* BAs (P6<sub>3</sub>/mmc), 2D form, 5-layer slab: r2SCAN (remark: doubtful: the gap is so narrow that the bands may be crossed or inverted) computed smallest direct gap 0.087 eV [observed: bulk BAs (zinc blende, F-43m): smallest direct gap 4.12 eV (300 K, spectroscopic ellipsometry)]
* Mg2SnSiN4 (I-4): PET-OMat-S (machine-learned potential) shear modulus (Hill average) 75.47 GPa, Young's modulus (Hill average) 192.1 GPa, elastic constant C11 216.0 GPa, elastic constant C12 89.51 GPa, elastic constant C13 118.9 GPa, elastic constant C33 178.8 GPa
* (11-20) SrHfSbBi surface (R3m), film 4.3 angstroms in thickness: PBEsol surface energy 0.65 J/m2
* InSe (R3m), 2D form, 2-layer slab: PBE+D3 electron affinity 4.55 eV [observed: InSe (layered, R3m): electron affinity 4.45 eV (few layers)]
* (100) PtPdSi<sub>2</sub> surface (Pmn2<sub>1</sub>), film 5.3 angstroms in thickness: PBE work function 4.69 eV
* Ba<sub>3</sub>SrS<sub>4</sub> (Pm-3m), substitutional Rb on the Sr site, 1/4 substitution: PET-MAD-S 1.6 (machine-learned potential) substitution energy 2.14 eV
* Nb2Br5Cl3 (Cm): PET-MAD-S 1.6+D3(BJ) (machine-learned potential) formation energy -1.38 eV/atom
* Na<sub>2</sub>LiF<sub>3</sub> (P-3m1), neutral Na vacancy, relative to the pure elements, supercell of 24 atoms: SCAN (remark: doubtful: it includes the strain energy of another functional's geometry) formation energy 6.76 eV
* ZnAl<sub>2</sub>Se<sub>4</sub> (I-4): LDA bulk modulus 48 GPa [observed: bulk modulus 43.7 GPa (defect chalcopyrite, second-order Birch-Murnaghan fit, high-pressure X-ray diffraction)]
* TaSTe (R3m), 2D form, 4-layer slab: r2SCAN+D3(BJ) density of states within about 0.2 eV of the Fermi level 0.877 states/eV per atom
* GeSb<sub>2</sub>SeTe<sub>3</sub>, neutral Ge on the Te site (next to 3 Ge and 3 Sb) in a sheet, relative to the pure elements, supercell of 28 atoms: MACE-MPA-0 (machine-learned potential) formation energy 0.92 eV
* Cd<sub>2</sub>Hg<sub>3</sub>ZnTe<sub>6</sub> (Cm): WC (remark: doubtful: it includes the strain energy of another functional's geometry) formation energy -0.21 eV/atom
* AgCuCl2 (P3m1): SevenNet-0 (machine-learned potential) volume 23.0 Å³/atom
* WMoSe<sub>2</sub>S<sub>2</sub> (P3m1), neutral Se vacancy (site 3 of 4), supercell of 36 atoms: HSE06@PBE computed widest gap near the Fermi level 0.932 eV, computed gap between filled and empty levels 0.932 eV [observed: WMoSe2S2 (alloy, P63/mmc): optical gap 1.74 eV (nanostructure, UV-Vis absorbance)]
* MoRe<sub>3</sub>S<sub>4</sub>Te<sub>4</sub> (R3m), substitutional Br on the S site (next to 3 Re), 1/8 substitution: PBEsol density of states within about 0.4 eV of the Fermi level 0.219 states/eV per atom
* alpha-SnSe (Pnma): rev-vdW-DF2 lattice constant a 11.70 Å, lattice constant b 4.194 Å, lattice constant c 4.477 Å, density 5.977 g/cm³, mean distance to the nearest neighbour 2.779 Å, mean spacing of the layers 5.849 Å [observed: a = 11.497, b = 4.151, c = 4.452 Å (powder XRD, on the paper's own axes), density 6.18 g/cm³ (theoretical (fully dense) density)]